PET-MAD-S 1.6 (machine-learned potential) run on Ta₂MoAsP₂ (Amm2) finished: V/N = 16 Å³/atom
MS1 run on ordered BaZn₀.₅Cd₀.₅ (Fm3̄m) finished: V/N = 36 Å³/atom
vdW-DF3-opt2 run on ordered Cs₀.₅Na₀.₅SnSb (P3̄m1) finished: V/N = 35 Å³/atom
r²SCAN run on Ca2PtB (R3m) finished: V/N = 24 Å³/atom
PET-OMAD-S (machine-learned potential) run on BaSrFe4P4 (Cmmm) finished: V/N = 17 Å³/atom
GGA-PBEsol run on Ba2As (I4/mmm) finished: V/N = 36 Å³/atom; vs measured: volume = 38.07 Å³/atom (diffraction)
GGA-PBEsol run on Hg₃SSe₂ (P3m1), uniaxial [112̄0] strain of -2.4% finished: V/N = 27 Å³/atom
r2SCAN+SOC run on c-Zr₃N₄, (001) in-plane biaxial strain of +1% finished: V/N = 11 Å³/atom; vs measured: unstrained Zr3N4 (I-43d): volume = 10.94 Å³/atom (diffraction)
LDA run on ordered Sn₀.₁₂₅Si₀.₈₇₅ (R3) finished: V/N = 19 Å³/atom
GGA-PBEsol run on CsRb₂Au₃P₂ (R3̄m) finished: V/N = 29 Å³/atom
r²SCAN run on Ti₂Hf₃WC₃ (P3m1) finished: V/N = 15 Å³/atom
r2SCANh run on Ge₇S₂SeTe₄ (R3m) finished: V/N = 25 Å³/atom
PET-OMat-S+D3(BJ) (machine-learned potential) run on HfSe₂I₂ (C2/m) finished: V/N = 31 Å³/atom
LDA run on CdAlPSe (R3m) finished: V/N = 23 Å³/atom
HISS run on WCu4 (I4/m) finished: V/N = 13 Å³/atom
HSE run on CoPt₃Al₄ (R3), under an applied pressure of 1.5 GPa finished: V/N = 14 Å³/atom
r²SCAN run on AlBN2 (P-4m2), -1% biaxial strain in the (001) plane finished: V/N = 8 Å³/atom
r²SCAN run on BaAu₂SnSe₄ (I222) finished: V/N = 30 Å³/atom
PBEsol+D3(BJ) run on In₂GaPSb₂ (P3m1) finished: V/N = 28 Å³/atom
SOGGA11 run on ordered Ge₀.₅Si₀.₅C (R3m), uniaxial [0001] strain of -0.5% finished: V/N = 11 Å³/atom
GGA-PBEsol run on HfPd₂Cu (I4/mmm) finished: V/N = 15 Å³/atom
r2SCAN+D3(BJ) run on Zn5TeSe4 (Immm) finished: V/N = 19 Å³/atom
rVV10 run on In₆S₂Se₂Te₅ (C2/m) finished: V/N = 29 Å³/atom
BEEF-vdW run on LaPdZn₂Al (Imm2) finished: V/N = 20 Å³/atom